Simulation summary

| crystal | space group | system | experiment | functional | remark | volume per atom [A^3/atom] |
|---|---|---|---|---|---|---|
| ZrIrAuZn | I-4m2 | - | - | DFT (LDA) | - | 15.8 |
| tetragonal Sc2Se | No. 139 | - | - | optB86b-vdW | - | 19.2 |
| monoclinic Ag2CdGeS3Se | No. 8 | - | - | DFT (PBEsol) | - | 23.0 |
| Hf2PdSi2 | Immm | - | - | DFT (LDA) | - | 15.9 |
| monoclinic CaMg5Se6 | No. 12 | pressure: 4 GPa | - | DFT (PBEsol) | - | 19.9 |
| tetragonal Ba2BeN2 | No. 139 | - | - | DFT (PBEsol) | - | 19.8 |
| ScAgCuZn | F-43m | - | - | hybrid DFT (HSE06) | - | 16.5 |
| Sn2Ge2S2TeSe | Pm | - | - | rVV10 | - | 26.9 |
| tetragonal Mg3Cu2In | No. 123 | (001) biaxial strain, ε = -1.5% | - | hybrid DFT (HSE06) | - | 17.9 |
| orthorhombic CdHg2ZnTe2S2 | No. 38 | - | - | Stillinger-Weber (force field) | - | 27.6 |
| rhombohedral CaCd3ZnTe5 | No. 160 | - | - | DFT (PBEsol) | - | 34.4 |
| tetragonal KNa2VO4 | No. 121 | pressure: 5 GPa | - | LDA+U | - | 12.9 |
| cubic Pd2AgSn | No. 225 | - | - | MACE-MPA-0 (machine-learned potential) | - | 17.3 |
| tetragonal ScZrTi2Sb2 | No. 107 | - | - | hybrid DFT (HSE06) | - | 20.5 |
| trigonal TaNb3C2P2 | No. 156 | - | - | hybrid DFT (HSE06) | - | 13.4 |
| trigonal ordered GaTe0.25S0.75 | No. 156 | (0001) biaxial strain, ε = -1.5% | - | HSE06+D3(BJ) | - | 22.1 |
| monoclinic ordered MoSi0.75Ge0.25 | No. 12 | - | - | PET-MAD-S 1.6 (machine-learned potential) | - | 14.8 |
| monoclinic VTiTaC3 | No. 5 | - | - | DFT (PBEsol) | doubtful: it relaxed to a cell whose proportions differ from the given one's by over 8% | 9.9 |
| tetragonal BeZnSn2As4 | No. 121 | - | - | DFT (PBEsol) | - | 23.4 |
| cubic TiRhCuSn | No. 216 | - | - | MN15 | - | 15.0 |
| orthorhombic Lu2Ni2Al | No. 71 | - | - | DFT (PBEsol) | - | 17.1 |
| trigonal Ta6CN2 | No. 162 | - | - | hybrid DFT (HSE06) | - | 13.4 |
| rhombohedral YAl3O6 | No. 148 | - | - | DFT (r2SCAN) | - | 10.5 |
| hexagonal SrAgBi | No. 187 | - | SrAgBi (P63/mmc): volume 29.10 Å³/atom (diffraction) | hybrid DFT (HSE06) | - | 31.4 |